Calculated properties

## ScFe4Be8 [I4/mmm]
r²SCAN results
magnetic moment: 0.62 μB/atom

## CuCdO2 [P21/m]
r²SCAN+U results
formation energy: -0.99 eV/atom

## Co2Sb2Se5 [P2/m]
r²SCAN+rVV10 results
remark: the magnetic order is undecided
largest atomic moment: 1.13 μB
magnetisation: 0.06 T
size of the spin polarisation at Fermi level: 63 %
lead of parallel spins over the best other order: 0.0 meV per magnetic atom

## HfTaN3 [R-3]
r²SCANh results
theoretical band gap: 2.77 eV

## RbSrLuTeO6 [F-43m]
r²SCAN results
theoretical least direct gap: 3.67 eV

## Ti3CoC4 [Cmmm]
r²SCAN results
density: 5.43 g/cm³
energy above competing phases: 282 meV/atom
cohesive energy: 6.61 eV/atom
states at Fermi level: 0.27 per eV per atom

## LaMnPd6 [Fm-3m]
r²SCAN results
largest atomic moment: 4.36 μB
magnetisation: 0.00 T
size of the spin polarisation at Fermi level: 0.00 %
lead of parallel spins over the best other order: -29 meV per magnetic atom

## Ag7Mg7Fe3AlO3F27 [P3]
HSE results
theoretical least direct gap: 2.86 eV

## Ti2RuO5 [C2/c]
r²SCAN+U results
theoretical least direct gap: 0.63 eV

## CsCr3O8 [P-3]
r²SCAN+U results
formation energy: -1.96 eV/atom

## Bi2SO5 [P-1]
r²SCAN+rVV10 results
magnetic moment: 0.00 μB/atom

## Ga8PbAs6Te (110) [F-43m]
r²SCAN results
surface energy: 0.53 J/m2

## SiPN3 [P21]
r²SCAN+rVV10 results
theoretical band gap: 4.96 eV

## PtOF2 [Pbcn]
r²SCAN+rVV10 results
formation energy: -1.12 eV/atom

## Mn5ZnN2 [Cmmm]
r²SCAN results
magnetic moment: 0.00 μB/atom

## CaMnSiO5 [C2/c]
r²SCAN results
largest atomic moment: 2.34 μB
magnetisation: 0.00 T
lead of parallel spins over the best other order: -48 meV per magnetic atom

## Sr3Tm2Si5 [P21/m]
r²SCAN results
volume: 24.4 Å³/atom

## B2Se3 [Cmc21], spin-restricted
r²SCAN+rVV10 results
formation energy: -0.12 eV/atom

## CuFeO2 [I213]
r²SCAN+U results
gain of a non-collinear order over the lowest collinear one: 19.2 meV per magnetic atom
gain of a non-collinear order with the crystal held: 21.5 meV per magnetic atom
gain of a non-coplanar order over the lowest flat or collinear one: 0.0 meV per magnetic atom
gain of the lowest order found, collinear or not, over the try's own: 19.2 meV per magnetic atom
angle between the nearest spins that lie on no one line: 120 °
net moment per magnetic atom with spins free to turn: 0.00 μB

## AgCuBr2 [P-4m2]
r²SCAN results
formation energy: -0.37 eV/atom

## GaBr2 [C2/m]
r²SCAN+rVV10 results
magnetic moment: 0.00 μB/atom

## CrFe3As3 [Pnma]
r²SCAN+rVV10 results
formation energy: -0.11 eV/atom

## YRhO3 [Pnma]
r²SCAN+rVV10 results
theoretical band gap: 1.20 eV

## Nb2Si [I4/mcm]
anisotropic Eliashberg theory in r²SCAN results
superconducting temperature by anisotropic Eliashberg theory in r2SCAN: 0.4 K

## Co4Rh [I4/m], (121) surface
r²SCAN results
work function: 5.03 eV

## Ni2SiO4 [Pmma]
r²SCAN+U results
formation energy: -2.01 eV/atom
measured: Ni2SiO4 (olivine, Pnma): formation enthalpy -1397 kJ/mol, or -2.068 eV/atom (298.15 K, combined solution calorimetry and phase equilibria)

## Mn2CoZn (310) [P42/mnm]
r²SCAN results
surface energy: 1.80 J/m2

## PbMoO4 [P-1]
HSE results
theoretical band gap: 2.94 eV

## NaCa3Mn4Te8 [P-3m1]
r²SCAN results
density: 5.09 g/cm³
cohesive energy: 3.47 eV/atom
states at Fermi level: 0.232 per eV per atom

## TiMnAuP [Pm]
r²SCAN+rVV10 results
largest atomic moment: 4.14 μB
magnetisation: 0.46 T
size of the spin polarisation at Fermi level: 14 %
lead of parallel spins over the best other order: -14 meV per magnetic atom

## SrAg2O2 [I41/amd]
r²SCAN results
volume: 16.7 Å³/atom

## MgNi3Pd4 [P4/mmm]
r²SCAN results
remark: the magnetic order is undecided
lead of parallel spins over the best other order: 0.0 meV per magnetic atom